indium(III) hydride [P-3m1, no. 164], under 12 GPa | AM05 | Fermi-level density of states: 0.158 states/eV per atom | ⟨vF⟩: 7.860 10⁵ m/s
CaRuN2 [R3m], on the lattice of PbRuN2 | r²SCAN+rVV10 | density of states within about 0.2 eV of the Fermi energy: 0.327 states/eV per atom | ⟨vF⟩: 2.563 10⁵ m/s
LaPt5 [P6/mmm, no. 191] | AM05 (remark: doubtful) | density of states within about 0.2 eV of the Fermi energy: 0.631 states/eV per atom
MnP-type palladium monogermanide | DFT-PBEsol (remark: without LO-TO splitting) | maximum zone-center phonon frequency (no LO-TO splitting): 241 cm-1
Bi2TaPO8 [Cm] | DFT-PBE | formation energy: -1.82 eV/atom
magnesium dititanate [Cmc2_1, no. 36] | r²SCAN+rVV10 (remark: doubtful: it includes the strain energy of another functional's geometry) | formation energy: -3.34 eV/atom [expt.: MgTi2O5 (Cmcm): formation enthalpy = -2509 kJ/mol (298 K, NIST-JANAF thermochemical tables)]
CuAlTe2 [P3m1] | SevenNet-0 (machine-learned potential) | shear modulus (VRH average): 15.63 GPa | Hill-averaged Young's modulus: 42.33 GPa | elastic stiffness coefficient c11: 71.59 GPa | elastic stiffness coefficient c12: 42.76 GPa | elastic stiffness coefficient c13: 32.10 GPa | elastic stiffness coefficient c33: 79.27 GPa
MnGeO4 [Cmmm, no. 65] | PET-OMat-S (machine-learned potential) (remark: not the ground state; without LO-TO splitting) | maximum zone-center phonon frequency (no LO-TO splitting): 757 cm-1
Lu2Ge2O5 [P-3m1, no. 164] | DFT-PBE | length of lattice vector a: 3.402 angstrom | cell length c: 13.66 angstrom | crystallographic density Dx: 6.977 g/cm³ | average nearest-neighbor distance: 2.272 angstrom | shortest bond length from Ge to its first coordination sphere: 2.399 angstrom | maximum first-shell Ge–neighbour separation r_max: 2.425 angstrom
MgI2, sheet | DFT-PBEsol | average in-plane Young's modulus of the sheet: 29.00 N/m
Hf2S3Te [Ima2, no. 46] | DFT-PBE | V/N: 25.3 Å3/atom
Li3Zn [Fm-3m, no. 225], lattice fixed to that of Li3Au | DFT-PBEsol | elastic stiffness coefficient c44: 24.73 GPa | Poisson's ratio νH in the Hill approximation: 0.348
KYZr2O6 [P4/mmm, no. 123] | DFT-PBE | V/N: 14.0 Å3/atom
BaSrTi2O6 [Cm], -1.6% biaxial strain in the (010) plane | rigid-ion Morse (force field) (remark: doubtful) | V/N: 12.2 Å3/atom
Fe2PtPd2Ni3 [Pmm2] | PET-OMat-S (machine-learned potential) | shear modulus (VRH average): 79.71 GPa | Hill-averaged Young's modulus: 196.0 GPa
WMoS2Se2 [P-6m2, no. 187], +1.5% strain along [1-100], no Poisson relaxation | PBE+D3(BJ) | electron band mass: 0.42 mₑ
Pt4HfSi3 [Pm, no. 6] | WC | V/N: 16.2 Å3/atom
In2Ga3PSb4 [R3m, no. 160], (10-10) biaxial strain, ε = -2% | WC (remark: doubtful: the k-mesh, or the interpolation on it, may be too coarse) | density of states within about 0.2 eV of the Fermi energy: 0.076 states/eV per atom
Eu3Co3Ga [Cmcm, no. 63] | PBE+U | largest atomic spin magnetic moment: 6.820 Bohr magnetons
M'-yttrium orthotantalate [P2/c, no. 13], (100) biaxial strain, ε = -1.5% | MACE-MPA-0 (machine-learned potential) | E(ε) − E(0): 4.357 meV per atom | average in-plane stress (tensile positive): -3.767 GPa
TiIr2Al [P4/mmm, no. 123] | DFT (LDA) | computed E_gap: 0.00 eV
Pb2SSe, freestanding sheet | DFT-PBE (remark: doubtful) | ionization energy: 4.57 eV
In2AlPAs2 [Cm, no. 8], uniaxial strain ε = +0.8% along [010] | PET-MAD-S 1.6 (machine-learned potential) | V/N: 25.6 Å3/atom
cubic zirconium(III) nitride | DFT-PBEsol | density of states within about 0.2 eV of the Fermi energy: 0.326 states/eV per atom | ⟨vF⟩: 10.38 10⁵ m/s
GaInZr2N4 [Cmmm] | DFT-PBEsol | crystallographic density Dx: 7.433 g/cm³ | average nearest-neighbor distance: 2.235 angstrom | length of lattice vector a: 6.411 angstrom | lattice parameter b: 9.206 angstrom | cell length c: 3.203 angstrom | Ga-site bond length averaged over the 6 nearest neighbours: 2.203 angstrom
MoHg6 [Fm-3m, no. 225] | PET-OMat-S (machine-learned potential) | formation energy: 0.26 eV/atom
Ba2ZnWO6 [Fm-3m], +2.4% uniaxial strain along [110], other dimensions held | DFT-PBEsol (remark: doubtful) | electron band mass: 1.43 mₑ
MoOs2Al [Fm-3m, no. 225] | MACE-MPA-0 (machine-learned potential) (remark: without LO-TO splitting) | maximum zone-center phonon frequency (no LO-TO splitting): 258 cm-1
Mg3CdO4 [Pm-3m, no. 221], (001) biaxial strain, ε = -2% | DFT (r2SCAN) | V/N: 10.3 Å3/atom
WC-type niobium(III) nitride [P-6m2, no. 187], (0001) biaxial strain, ε = -4.5% | LAK | V/N: 10.3 Å3/atom [expt.: unstrained NbN (P-6m2): volume = 10.44 Å³/atom (diffraction)]
AgNiAl2 [R3m, no. 160] | DFT (r2SCAN) | density of states within about 0.2 eV of the Fermi energy: 0.448 states/eV per atom | ⟨vF⟩: 5.625 10⁵ m/s
CaCdSi2O6 [C2/c] | DFT (r2SCAN) | orientationally averaged effective hole mass (harmonic average): 2.179 mₑ